First-principles data

[DFT (PBEsol)] PtPd₄CoSi₃ [Pm]: a-axis lattice constant = 6.378 angstrom, cell length b = 3.392 angstrom, unit-cell parameter c = 6.452 angstrom, crystal density = 10.40 g cm⁻³, avg. NN distance rNN = 2.413 angstrom, conventional unit cell angle β = 119.1 deg
[rev-vdW-DF2] WMo₃S₃Te₅ [Pm], 1 GPa: a-axis lattice constant = 5.807 angstrom, cell length b = 3.379 angstrom, unit-cell parameter c = 13.71 angstrom, crystal density = 7.451 g cm⁻³, avg. NN distance rNN = 2.538 angstrom, shortest Te–X distance (X in the first shell) = 2.709 angstrom
[PBE+D3(BJ)] Bi₄Sb₂Te₉ [C2/m], +3% equibiaxial strain in (001): a-axis lattice constant = 23.28 angstrom, cell length b = 4.476 angstrom, unit-cell parameter c = 11.02 angstrom, crystal density = 7.293 g cm⁻³, avg. NN distance rNN = 3.091 angstrom, shortest Bi–X distance (X in the first shell) = 3.086 angstrom
[DFT (PBEsol)] SnZrTi₂O₈ [Pmm2], 3 GPa: a-axis lattice constant = 3.444 angstrom, cell length b = 3.472 angstrom, unit-cell parameter c = 10.35 angstrom, crystal density = 5.821 g cm⁻³, avg. NN distance rNN = 1.968 angstrom, shortest Sn–X distance (X in the first shell) = 2.005 angstrom
[PBE+D3(BJ)] AlB₅N₆ [R32]: a-axis lattice constant = 4.529 angstrom, unit-cell parameter c = 19.09 angstrom, crystal density = 2.425 g cm⁻³, avg. NN distance rNN = 1.487 angstrom
[DFT (PBEsol)] Cs₄V₂S₅ [Cm], -2.4% equibiaxial strain in (010): a-axis lattice constant = 11.56 angstrom, cell length b = 7.968 angstrom, unit-cell parameter c = 9.216 angstrom, crystal density = 3.114 g cm⁻³, avg. NN distance rNN = 2.617 angstrom, shortest V–X distance (X in the first shell) = 2.154 angstrom
[DFT (PBE)] MnS [I4̄m2]: a-axis lattice constant = 3.912 angstrom, unit-cell parameter c = 5.378 angstrom, crystal density = 3.510 g cm⁻³, avg. NN distance rNN = 2.374 angstrom, shortest Mn–X distance (X in the first shell) = 2.374 angstrom, longest Mn–neighbour distance in the first coordination sphere = 2.374 angstrom [measured: MnS (Fm-3m): density 4 g/cm³ (green form)]
[DFT (PBE)] Tb2Ni7Si3 [P6/mmm]: a-axis lattice constant = 5.124 angstrom, unit-cell parameter c = 14.70 angstrom
[DFT (PBEsol)] PbSi₂Ge₃ [Cm], +2.25% equibiaxial strain in (100): a-axis lattice constant = 17.63 angstrom, cell length b = 4.145 angstrom, unit-cell parameter c = 8.410 angstrom, crystal density = 5.364 g cm⁻³, avg. NN distance rNN = 2.463 angstrom, shortest Pb–X distance (X in the first shell) = 2.655 angstrom
[DFT (PBE)] Mg₂Cd [Cmcm], [010] axis strained uniaxially by +0.8%: a-axis lattice constant = 3.251 angstrom, cell length b = 16.11 angstrom, unit-cell parameter c = 5.027 angstrom, crystal density = 4.064 g cm⁻³, avg. NN distance rNN = 3.095 angstrom, shortest Mg–X distance (X in the first shell) = 3.086 angstrom
[DFT (PBE)] KLaTi₂O₆ [Amm2]: a-axis lattice constant = 7.860 angstrom, cell length b = 5.586 angstrom, unit-cell parameter c = 5.606 angstrom, crystal density = 4.988 g cm⁻³, avg. NN distance rNN = 2.066 angstrom
[DFT (PBEsol)] Ta₃CN₂ [Pmm2], [100] axis strained uniaxially by -0.8%: a-axis lattice constant = 2.890 angstrom, cell length b = 9.017 angstrom, unit-cell parameter c = 5.262 angstrom, crystal density = 14.11 g cm⁻³, avg. NN distance rNN = 2.086 angstrom, shortest N–X distance (X in the first shell) = 2.037 angstrom
[DFT (PBE)] LaGdO₃ [P3m1], +1% equibiaxial strain in (0001): a-axis lattice constant = 3.884 angstrom, unit-cell parameter c = 6.001 angstrom, crystal density = 7.288 g cm⁻³, avg. NN distance rNN = 2.365 angstrom, shortest La–X distance (X in the first shell) = 2.372 angstrom, longest La–neighbour distance in the first coordination sphere = 2.640 angstrom
[PBE+U] Li₄Gd₇Zn₄Si₁₀ [Cmmm]: a-axis lattice constant = 6.729 angstrom, cell length b = 32.40 angstrom, unit-cell parameter c = 4.302 angstrom
[DFT (r2SCAN)] ordered Sn₀.₂Si₀.₃Ge₀.₅ [Imm2], [010] axis strained uniaxially by -1.5%: a-axis lattice constant = 4.072 angstrom, cell length b = 20.04 angstrom, unit-cell parameter c = 5.815 angstrom, crystal density = 4.792 g cm⁻³, avg. NN distance rNN = 2.437 angstrom, shortest Si–X distance (X in the first shell) = 2.390 angstrom
[DFT (r2SCAN)] CaZrPd₄P₄ [C2/m], -0.5% equibiaxial strain in (100): a-axis lattice constant = 10.75 angstrom, cell length b = 3.987 angstrom, unit-cell parameter c = 8.046 angstrom, crystal density = 7.063 g cm⁻³, avg. NN distance rNN = 2.426 angstrom, shortest Ca–X distance (X in the first shell) = 3.080 angstrom
[DFT (PBE)] CuInC₂O₆ [R3̄], +2.25% equibiaxial strain in (0001): a-axis lattice constant = 4.959 angstrom, unit-cell parameter c = 15.70 angstrom, crystal density = 4.447 g cm⁻³, avg. NN distance rNN = 1.494 angstrom, shortest In–X distance (X in the first shell) = 2.217 angstrom, longest In–neighbour distance in the first coordination sphere = 2.217 angstrom
[DFT (PBEsol)] TaSbO₅ [Amm2], [010] axis strained uniaxially by -0.8%: a-axis lattice constant = 3.842 angstrom, cell length b = 3.832 angstrom, unit-cell parameter c = 13.08 angstrom, crystal density = 6.601 g cm⁻³, avg. NN distance rNN = 1.927 angstrom, shortest O–X distance (X in the first shell) = 1.863 angstrom
[PBE+D3(BJ)] ordered Hf₀.₂Ti₀.₈Se₂ [P3̄m1], -1.2% equibiaxial strain in (0001): a-axis lattice constant = 3.491 angstrom, unit-cell parameter c = 29.57 angstrom, crystal density = 6.168 g cm⁻³, avg. NN distance rNN = 2.560 angstrom, shortest Ti–X distance (X in the first shell) = 2.542 angstrom, longest Ti–neighbour distance in the first coordination sphere = 2.543 angstrom
[DFT (PBEsol)] InAl2Bi3 [P3m1]: a-axis lattice constant = 4.582 angstrom, unit-cell parameter c = 11.20 angstrom, crystal density = 6.488 g cm⁻³, avg. NN distance rNN = 2.772 angstrom
[DFT-LDA] RuNiSi₂ [P2₁]: a-axis lattice constant = 4.536 angstrom, cell length b = 4.580 angstrom, unit-cell parameter c = 4.538 angstrom, crystal density = 7.606 g cm⁻³, avg. NN distance rNN = 2.354 angstrom, conventional unit cell angle β = 90.05 deg
[r2SCAN+D3(BJ)] trigonal Se [P3₁21] (remark: doubtful): a-axis lattice constant = 4.316 angstrom [measured: a = 4.368, c = 4.958 Å (trigonal chain structure, x-ray diffraction)]
[PBE+D3(BJ)] PbCdSSe [P6̄m2]: a-axis lattice constant = 4.759 angstrom, unit-cell parameter c = 13.20 angstrom, crystal density = 5.526 g cm⁻³, avg. NN distance rNN = 2.670 angstrom, shortest S–X distance (X in the first shell) = 2.585 angstrom, longest S–neighbour distance in the first coordination sphere = 2.748 angstrom
[DFT (PBE)] Cd6HgTe7 [R3m], +3% uniaxial strain along [0001]: a-axis lattice constant = 4.655 angstrom, unit-cell parameter c = 82.79 angstrom, crystal density = 5.669 g cm⁻³, avg. NN distance rNN = 2.879 angstrom, shortest Te–X distance (X in the first shell) = 2.878 angstrom, longest Te–neighbour distance in the first coordination sphere = 2.917 angstrom
[PBE+D3(BJ)] HfSnPtSe₆ [P3m1]: a-axis lattice constant = 3.766 angstrom, unit-cell parameter c = 17.11 angstrom, crystal density = 7.637 g cm⁻³, avg. NN distance rNN = 2.637 angstrom, shortest Se–X distance (X in the first shell) = 2.523 angstrom, longest Se–neighbour distance in the first coordination sphere = 2.715 angstrom
[DFT (PBE)] GaFeO3 [R32], -2.4% biaxial strain in the (11-20) plane (remark: not the ground state): a-axis lattice constant = 5.046 angstrom, unit-cell parameter c = 13.42 angstrom, crystal density = 5.718 g cm⁻³, avg. NN distance rNN = 1.941 angstrom, shortest Ga–X distance (X in the first shell) = 1.927 angstrom, longest Ga–neighbour distance in the first coordination sphere = 2.125 angstrom [measured: unstrained GaFeO3 (orthorhombic, Pna21): density 5.53 g/cm³ (single crystal, X-ray density, Ga(2-x)Fe(x)O3 with x near 1, X-ray diffraction)]
[DFT (PBEsol)] cubic double perovskite Cs₂AgInBr₆, 3 GPa: a-axis lattice constant = 10.62 angstrom, crystal density = 5.370 g cm⁻³, avg. NN distance rNN = 2.865 angstrom, shortest Cs–X distance (X in the first shell) = 3.754 angstrom, longest Cs–neighbour distance in the first coordination sphere = 3.754 angstrom, relative volume change = -7.931 % [measured: Cs2AgInBr6 (cubic double perovskite, Fm-3m) at ambient pressure: a = 11 Å (powder, XRD)]
[PBE+U] LiCr₃Fe₂O₈ [R3m]: a-axis lattice constant = 5.974 angstrom, unit-cell parameter c = 14.60 angstrom
[PBE+D3(BJ)] W₂MoReS₈ [P6̄m2]: a-axis lattice constant = 3.150 angstrom, unit-cell parameter c = 24.09 angstrom, crystal density = 7.269 g cm⁻³, avg. NN distance rNN = 2.403 angstrom, shortest W–X distance (X in the first shell) = 2.407 angstrom, longest W–neighbour distance in the first coordination sphere = 2.408 angstrom
[r2SCAN+rVV10] trigonal GeSb₄Te₇, +2.4% equibiaxial strain in (0001): a-axis lattice constant = 4.377 angstrom, unit-cell parameter c = 23.45 angstrom, crystal density = 6.200 g cm⁻³, avg. NN distance rNN = 3.037 angstrom, shortest Sb–X distance (X in the first shell) = 3.024 angstrom, longest Sb–neighbour distance in the first coordination sphere = 3.199 angstrom [measured: unstrained GeSb4Te7 (hexagonal, P-3m1): a = 4.21, c = 23.65 Å; unstrained GeSb4Te7 (trigonal, P-3m1): density 6.503 g/cm³ (calculated from lattice parameters)]
[DFT (PBEsol)] ordered Hf₀.₂₅Zr₀.₇₅ [P6₃/mmc], +1.6% equibiaxial strain in (0001): a-axis lattice constant = 6.456 angstrom, unit-cell parameter c = 5.027 angstrom, crystal density = 8.276 g cm⁻³, avg. NN distance rNN = 3.125 angstrom, shortest Zr–X distance (X in the first shell) = 3.125 angstrom, longest Zr–neighbour distance in the first coordination sphere = 3.239 angstrom
[DFT (PBE)] LiAu₃ [I4/mmm]: a-axis lattice constant = 4.008 angstrom, unit-cell parameter c = 8.388 angstrom, crystal density = 14.74 g cm⁻³, avg. NN distance rNN = 2.834 angstrom, shortest Au–X distance (X in the first shell) = 2.834 angstrom, longest Au–neighbour distance in the first coordination sphere = 2.900 angstrom